Computed values

compound; symmetry; case; method; result; experiment
TaCa2CsO5; Immm; -; hybrid DFT (HSE06); lowest optical phonon at the zone centre (negative if imaginary) 86.71 cm⁻¹; -
ordered K0.75Rb0.25SrBi; I4mm; -; DFT (PBEsol); "transverse speed of sound in a polycrystal 1.167 km/s; elastic Debye temperature 109.5 K"; -
ordered GeS0.5Se1.5; Cm; under biaxial strain of -2.4% in the (001) plane; PBEsol+D3(BJ); volume 24 Å³ per atom; -
Bi2Cu2O2SSe; P4mm; under uniaxial strain of +1.2% in the [001] direction; r2SCAN+D4; calculated band gap 0.8 eV; unstrained BiCuOS0.5Se0.5 (alloy, P4/nmm): band gap = 0.89 eV (infrared diffuse reflectance)
Hf3N; P6322; -; PET-OMat-S (machine-learned potential); volume 17 Å³ per atom; -
ordered CdBr0.25Cl1.75; Pm; -; HSE06+D3(BJ); volume 25 Å³ per atom; -
InPd2La; R-3m; -; DFT (PBEsol); formation energy -0.8 eV per atom; -
Al5N2As3; Cm; -; PET-OMAD-S (machine-learned potential); volume 17 Å³ per atom; -